Computed values

PET-OMat-S (machine-learned potential) predicts that HgS$_4$Zn$_3$ (P$\bar{4}$3m, no. 215) has a ΔE$_{mix}$ vs. F$\bar{4}$3m HgS and F$\bar{4}$3m ZnS of 17.48 meV per atom.
DFT (PBEsol) gives AlCr$_4$CuS$_8$ (I$\bar{4}$m2, no. 119) (remark: doubtful: the moment doesn't fit the electron count, so bands are partly filled on this k-mesh) a highest spin moment of any atom of 2.885 Bohr magnetons. When AlCr4CuS8 (orthorhombic distorted breathing pyrochlore, Imm2) is measured, the ordered moment is 2.2 μB (for Cr, 2 K, powder neutron diffraction).
DFT-LDA predicts that the (0001) surface of Ti3Se4 (P63/m) (8.9 Å film) has a work function φ of 4.65 eV.
r2SCAN meta-GGA predicts that AlGaS$_3$(010) surface (Cc, no. 9) (12.8 Å film) has an E$_{surf}$ of 0.56 J m-2.
PET-MAD-S 1.6 (machine-learned potential) gives As$_3$Mo$_2$P (Cm, no. 8) a formation energy per atom of -0.35 eV atom⁻¹.
DFT-LDA predicts that MgN$_2$Si(11$\bar{2}$0) surface (R$\bar{3}$m, no. 166) (5.7 Å film) has a theoretical E$_g$^dir of 2.239 eV. When MgN2Si (Pna21) is measured, the smallest direct gap is 6.35 eV (film, optical transmittance).
DFT (PBEsol) predicts that S$_2$Se$_2$TeZn$_5$ (Imm2, no. 44) has an average volume per atom of 22.1 A^3/atom.
r2SCAN meta-GGA predicts that As substituting for S in rock-salt MgS (Fm-3m) (1 in 27) has a total spin moment m$_s$ of the cell of 1 Bohr magnetons and a highest spin moment of any atom of 0.323 Bohr magnetons.